Simulation summary

Zr3Pt [#223] was studied in DFT (PBEsol), where its K_0 equals 144 GPa. Within DFT (PBEsol), TiCu2Si [#216] is found to have a K_0 of 154 GPa. Within DFT-LDA, WNi3Mg2 [#123] is found to have a K_0 of 148 GPa. Ta2WB6 [#166] was studied in PET-OMAD-S (machine-learned potential), where its K_0 equals 276 GPa. Y4Rh3Pd [P4/mmm] was studied in HSE06 hybrid DFT, where its K_0 equals 110 GPa. Within PET-OMAD-S (machine-learned potential), Ba2SrS3 [#164] is found to have a K_0 of 47 GPa. PdAgC2 [R-3m] was studied in HSE06 hybrid DFT, where its K_0 equals 161 GPa. NaInS2 [C2] was studied in PET-MAD-S 1.6 (machine-learned potential), where its K_0 equals 36 GPa. AuRhO2 [P63/mmc] was studied in HSE12s, where its K_0 equals 202 GPa. Within HSE06 hybrid DFT, BaPdSnSi2 [#107] is found to have a K_0 of 75 GPa. CaMgSb [#139] was studied in HSE06 hybrid DFT, where its K_0 equals 46 GPa. ScInNb2O8 [#3] was studied in r2SCAN meta-GGA, where its K_0 equals 180 GPa. Within CAM-B3LYP+SOC, K2InCl5 [#5] is found to have a K_0 of 9 GPa. Cu6Zn2N [#123] was studied in DFT (PBEsol), where its K_0 equals 142 GPa. Sr2Sc [I4/mmm] was studied in DFT-LDA, where its K_0 equals 25 GPa. In3Ga4P4As3 [#160] was studied in PET-MAD-S 1.6 (machine-learned potential), where its K_0 equals 66 GPa. Within DFT (PBEsol), Be2Zn2Te3Se [#5] is found to have a K_0 of 59 GPa. TiMo2Ru [#71] was studied in DFT (PBEsol), where its K_0 equals 251 GPa. LaScSe2 [P4/mmm] was studied in HSE06 hybrid DFT, where its K_0 equals 78 GPa. MoVB4 [#71] was studied in PET-OMat-S (machine-learned potential), where its K_0 equals 273 GPa. NaMgBN2 [I-4m2] was studied in SevenNet-0 (machine-learned potential), where its K_0 equals 73 GPa. MgGeO3 [#155] was studied in rigid-ion Morse (force field), where its K_0 equals 197 GPa. Measurements on MgGeO3 (ilmenite, R-3) find a bulk modulus of 195 GPa (powder, isothermal, diamond anvil cell XRD). TiTa3 [P4/mmm] was studied in DFT (PBEsol), where its K_0 equals 184 GPa. SrTiNb2O8 [#12] was studied in HSE12s, where its K_0 equals 58 GPa. Within PET-OMAD-S (machine-learned potential), CdHgZn2Se4 [P-42m] is found to have a K_0 of 56 GPa. Rb4Sn3GeSb2Bi2 [#8] was studied in PET-OMat-S+D3(BJ) (machine-learned potential), where its K_0 equals 23 GPa. MoFe2GaN [#123] was studied in DFT (PBEsol), where its K_0 equals 225 GPa. Within PET-MAD-S 1.6 (machine-learned potential), SrZnF5 [#15] is found to have a K_0 of 59 GPa. Within DFT (PBEsol), rock-salt ScN [#225] is found to have a K_0 of 214 GPa. Measurements on it find a bulk modulus of 221 GPa (powder, synchrotron XRD in a diamond anvil cell to 53.9 GPa). LuScSe2BrCl [#25] was studied in DFT-LDA, where its K_0 equals 31 GPa. Within HSE06 hybrid DFT, CsZnSb [#187] is found to have a K_0 of 25 GPa. Within PET-OMAD-S (machine-learned potential), MgS [#59] is found to have a K_0 of 40 GPa. Experimentally, MgS (Fm-3m) has a bulk modulus of 78.9 GPa.